Calculated properties

Q: What does rVV10 give for Sn₃Te₅Se (R3)?
A: The mass density is 6.238 g/cm3, the avg. NN distance rNN is 3.000 Å, the a is 7.605 Å, the c-axis length is 17.11 Å and the average distance from the Sn site to its 6 nearest neighbors is 3.079 Å.

Task: estimate the r2SCAN result for magnesium cyanamide (MgCN₂) (Pnma) (external pressure of 6 GPa).
Answer: V/N 10 Å3/atom

Task: estimate the r2SCAN result for BaSbO3 (R-3) (-0.75% biaxial strain in the (11-20) plane) (remark: without LO-TO splitting).
Answer: top zone-centre optical mode 612 1/cm
When unstrained BaSbO3 (breathing-distorted cubic perovskite, Fm-3m) is measured, the highest zone-centre phonon is 672 cm⁻¹ (powder, Raman scattering).

Q: What does r2SCAN give for Al₄NP₂As (Amm2)?
A: The lowest zone-centre optic mode frequency (negative when imaginary) is 85.44 1/cm.